rock-salt ytterbium monoxide | r²SCAN+rVV10 | formation energy -3.3 eV per atom
Ga16Sn7TcO32 [Cm, monoclinic], (010) facet | r²SCAN | surface energy 0.8 J/m²
Ta5W [C2/m, monoclinic] | r²SCAN+rVV10 | computed band gap 0.0 eV
Ag2GaBO4 [I-4, tetragonal] | r²SCAN | elongation of the equilibrium shape 1.08 | flatness of the equilibrium shape 1 | share of the equilibrium shape on its main form of face 100 % | mean surface energy of the equilibrium shape 0.59 J/m² | formation energy of a 5 nm particle -1.418 eV per atom | sphericity of the equilibrium shape 0.84
Fe4CoIn2 [R-3m], (01-18) surface | r²SCAN | work function 4.2 eV
Ra4OF6 [P4_2/nmc, tetragonal] | r²SCAN | formation energy -3.8 eV per atom
HfTiZnN [Cmcm, orthorhombic], (130) facet | r²SCAN | surface energy 2.0 J/m²
TaMnGe [P-62m, hexagonal] | r²SCAN (remark: the magnetic order is undecided) | magnetic moment 0.3 μB per atom
Si2Se [Pmmn] | optB86b-vdW | mean surface energy of the equilibrium shape 0.51 J/m² | share of the equilibrium shape on its main form of face 53 % | flatness of the equilibrium shape 2.907 | elongation of the equilibrium shape 1.35 | sphericity of the equilibrium shape 0.74 | formation energy of a 5 nm particle 0.051 eV per atom
Pt2Te3 [R-3m, rhombohedral], (0001) facet | r²SCAN | adsorption energy of O by r2SCAN 2.437 eV | adsorption energy of OOH by r2SCAN 4.67 eV | adsorption energy of O less that of OOH by r2SCAN -2.24 eV
Na2AuSb2 [Cmcm, orthorhombic] | r²SCAN+rVV10 | formation energy -0.3 eV per atom
HfTi2O6 [C2/m] | r²SCAN+U | bulk modulus 174 GPa
LiBaSb [P6_3/mmc, hexagonal], (20-21) facet | r²SCAN+rVV10 (remark: may be polar) | surface energy 0.7 J/m²
YPaO4 [I41/amd], (112) surface | r²SCAN | ionization energy 6.6 eV
Y4Zr3O12 [P-1, triclinic] | PBEsol ΔSCF, scaled to measurement | estimated energy of Ce³⁺'s lowest 4f-5d absorption 2.90 eV
VNi2Ir [P4/mmm, tetragonal] | r²SCAN | formation energy -0.3 eV per atom